| Formula | Symmetry | Case | lab value | Functional | Remark | Result |
|---|---|---|---|---|---|---|
| α-GeSe | - | +0.75% uniaxial strain along [001] | - | DFT (LDA) | doubtful: it relaxed to a cell whose proportions differ from the given one's by over 8% | elastic strain energy 0.055 meV/atom; longitudinal stress in uniaxial tension (+) or compression (−) 0.152 GPa |
| B1 NaBr | - | - | volume = 26.64 Å³/atom (diffraction) | CHGNet 0.3.0 (machine-learned potential) | - | volume per atom 27.7 A^3/atom |
| Cd2BiAsSe6 | P31m, #157 | - | - | PET-OMat-S (machine-learned potential) | - | volume per atom 27.1 A^3/atom |
| Ga3PAs2 | Cc | - | - | DFT-PBEsol | - | heat of formation -0.34 eV/atom |
| Zn2As3I | C2/c | +0.75% uniaxial strain along [010] | - | PET-OMat-S (machine-learned potential) | - | volume per atom 24.5 A^3/atom |
| marcasite-type NiSb2 | - | -1.6% biaxial strain in the (010) plane | - | PET-MAD-S 1.6 (machine-learned potential) | without LO-TO splitting | highest-frequency Γ mode without LO–TO splitting 242 1/cm |
| 4H-SiC | P6_3mc, #186 | +0.5% biaxial strain in the (10-10) plane | unstrained SiC (4H, P63mc): a = 3.073, c = 10.05 Å, density = 3.2 g/cm³ | DFT-PBEsol | - | unit cell dimension c 10.13 Å; theoretical density 3.190 g/cm³; average distance from each atom to its closest neighbor 1.887 Å; distance from silicon to the closest atom in its first coordination shell 1.886 Å; first-shell Si bond distance (max.) 1.903 Å; relative change in the (10-10) interplanar spacing -0.169 % |
| SrVP2 | I4/mmm, #139 | - | - | DFT-PBEsol | - | heat of formation -0.80 eV/atom |
| HfNbCN | P3m1 | on the lattice of VNbCN | - | DFT-PBEsol | - | electronic DOS in a window of about ±0.2 eV centered on the Fermi energy 0.183 states/eV per atom; average Fermi velocity 5.334 10⁵ m/s |
| RbKBrI | P4/mmm, #123 | - | - | revPBE+D3 | - | mh* (harmonic average over directions) 1.505 m_e; Hill shear modulus 5.71 GPa; VRH Young's modulus 14.57 GPa; elastic stiffness constant C11 17.65 GPa; elastic stiffness constant C12 10.80 GPa |
| CuAlO2 | R-3m, #166 | - | - | DFT-PBEsol | - | calculated Eg 0.42 eV |
| KLi2AuO2 | P1, #1 | - | - | vdW-DF-C09 | doubtful: it relaxed to a cell whose proportions differ from the given one's by over 8% | effective mass of electrons 1.05 m_e |
| TlBPAs | R3m, #160 | - | - | DFT-PBEsol | - | Fermi-level density of states 0.162 states/eV per atom; average Fermi velocity 5.916 10⁵ m/s |
| ZrSiC2 | P3m1, #156 | - | - | DFT-PBE | - | volume per atom 13.5 A^3/atom |
| MoRu2Al | Fm-3m, #225 | - | - | DFT (LDA) | without LO-TO splitting | highest-frequency Γ mode without LO–TO splitting 320 1/cm |
| MnCrGe2 | Fm-3m, #225 | - | - | DFT (LDA) | - | volume per atom 12.2 A^3/atom |
| CuBiO2 | Immm, #71 | -2.25% biaxial strain in the (010) plane | - | PET-MAD-S 1.6 (machine-learned potential) | - | volume per atom 15.7 A^3/atom |
| Ga2SeS | P-3m1, #164 | - | - | PET-OMAD-S+D3(BJ) (machine-learned potential) | - | volume per atom 21.5 A^3/atom |
| TiSn3Se8 | P2/m, #10 | +1.5% biaxial strain in the (100) plane | - | r2SCAN+D3(BJ) | - | a-axis lattice constant 6.058 Å; b 7.668 Å; unit cell dimension c 6.648 Å; theoretical density 5.569 g/cm³; average distance from each atom to its closest neighbor 2.650 Å; distance from tin to the closest atom in its first coordination shell 2.702 Å |
| Mn2IrCo | C2/m, #12 | +1% biaxial strain in the (001) plane | - | DFT-PBEsol | not the ground state; doubtful | net magnetic moment μ 0.23 μB/atom |
| NaLaRu2O6 | P4/mmm | - | - | DFT-PBEsol | - | a-axis lattice constant 3.924 Å; unit cell dimension c 7.623 Å; theoretical density 6.509 g/cm³; average distance from each atom to its closest neighbor 2.079 Å |
| TiW4Ru5 | P4/mmm, #123 | +2.4% biaxial strain in the (001) plane | - | revTPSS | - | volume per atom 14.7 A^3/atom |
| NaBiSe2 | R-3m | - | - | HSE06@PBE | - | calculated Eg (direct) 1.829 eV |
| tetragonal rutile VO2 | - | +2% uniaxial strain along [100] | - | DFT-PBEsol | - | net magnetic moment μ 0.33 μB/atom |